Computed values

- In₂La₂BaSe₇ in Pbam: SCAN lattice parameter a 12.217 Å, cell length b 13.032 Å, unit cell dimension c 4.215 Å
- MoAg₂O₄ in Fd-3m: r²SCAN0 E_form -1.29 eV/atom; vs expt.: formation enthalpy -840.9 kJ/mol
- YbNaP₂S₆ in P-1: revPBE volume per atom 25.1 Å³/atom
- orthorhombic SrPbO3 in Pnma: revTPSS volume per atom 15.0 Å³/atom; vs expt.: volume 14.54 Å³/atom (diffraction)